Calculations on orthorhombic Ir12NiRu3 (Immm) with DFT-PBEsol yield a theoretical band-gap energy of 0.00 eV.
With DD-PBE0, we obtain for Sb substituting for Se (site 7 of 8) in Mg3Cd2Zn3Se8 (Pm) (1 in 16) a theoretical HOMO-LUMO gap of 0.000 eV.
Calculations on a Mn-for-Si substitution (Mn_Si) (site 2 of 2) in 4H-silicon carbide (P63mc) (sublattice concentration 1/16) with DFT-HSE06 yield a net μ_spin per cell of 3 μ_B and a largest atomic spin magnetic moment of 3.359 μ_B.
Calculations on monoclinic Al6As5Se (C2/m) with DFT-HSE06 yield a volume per atom of 18.2 Å3/atom.
With HSEsol, we obtain for a neutral Hf interstitial in BaHfAs2 (P63/mmc) (32-atom cell) a D(E) averaged from about 0.4 eV below to about 0.4 eV above EF of 0.235 states/eV per atom.
Calculations on a sheet of Pt3Se4Te2 (Cm) (2 layers) with r2SCAN+D3(BJ) yield a theoretical band-gap energy of 0.21 eV.
With DFT-HSE06, we obtain for an Au-for-Si substitution (Au_Si) in cubic barium disilicide (sublattice concentration 1/16) (remark: doubtful: it includes the strain energy of another functional's geometry) a substitution energy E_sub of -0.67 eV.
Calculations on a Lu-for-Gd substitution (Lu_Gd) (site 1 of 3) in monoclinic gadolinium oxide (sublattice concentration 1/12) with DFT-HSE06 yield a theoretical largest energy gap near the Fermi level of 5.124 eV, a theoretical HOMO-LUMO gap of 5.124 eV, a net μ_spin per cell of 77 μ_B and a largest atomic spin magnetic moment of 6.933 μ_B. Experimentally, Gd2O3 (C2/m) has an optical gap of 5.1 eV (roughly, at an unstated temperature, by electron energy-loss spectroscopy, on a thinned polycrystal).